Crystal  Space group  System  Method  Remark  Valence band maximum below the vacuum level [eV]  measured
rhombohedral GeSe  -  2D sheet, 2-layer slab  HSE06@PBE  doubtful  4.8  GeSe (orthorhombic (GeS-type, Pnma)): ionisation energy 5.47 eV (photoemission)
chalcopyrite GaAgS2(110) slab  I-42d, tetragonal  slab thickness = 10.2 Å  GGA-PBE  -  6.0  -
HgZnSSe  P3m1  (11-20) surface, 6.0 Å film  GGA-PBEsol  -  5.8  -
HfSnSe2S2  -  sheet  SCAN  -  6.3  -
CdZn2O3(100) slab  Cmc2_1, orthorhombic  slab thickness = 15.4 Å  r2SCAN+D4  -  6.5  -
Ga2CS(11-20) slab  R3m, rhombohedral  slab thickness = 7.0 Å  HSE06@PBE  -  5.7  -
Pb4S2SeTe(11-20) slab  R3m, rhombohedral  slab thickness = 11.0 Å  r2SCAN0  -  5.4  -
rock-salt SnSe  Fm-3m  (001) surface, 11.9 Å film  MS2  -  4.1  SnSe (orthorhombic (GeS-type, Pnma)): ionisation energy 4.92 eV ((100) face, XPS secondary cut-off)
TiCl3  -  Sn_{Ti} center in a sheet, 1 out of 8  GGA-PBE  -  5.4  -
Al2NP(11-20) slab  P3m1, trigonal  slab thickness = 3.5 Å  GGA-PBEsol  -  5.8  -
GeS(11-20) slab  R3m, rhombohedral  slab thickness = 16.9 Å  GGA-PBEsol  -  4.7  GeS (orthorhombic (GeS-type, Pnma)): ionisation energy 5.7 eV (photoemission)
ordered In0.5Al0.5P(100) slab  Pmn2_1, orthorhombic  slab thickness = 4.0 Å  r²SCAN  -  6.0  -
HfBaO2(11-20) slab  R3m, rhombohedral  slab thickness = 5.6 Å  GGA-PBE  -  2.2  -
ordered Al0.5Ga0.5P(11-20) slab  P3m1, trigonal  slab thickness = 7.8 Å  LDA  -  5.9  -
rutile GeO2(100) slab  -  slab thickness = 6.6 Å  GGA-PBEsol  -  8.5  -
AlGa2As3(11-20) slab  P3m1, trigonal  slab thickness = 6.1 Å  GGA-PBE  -  5.1  -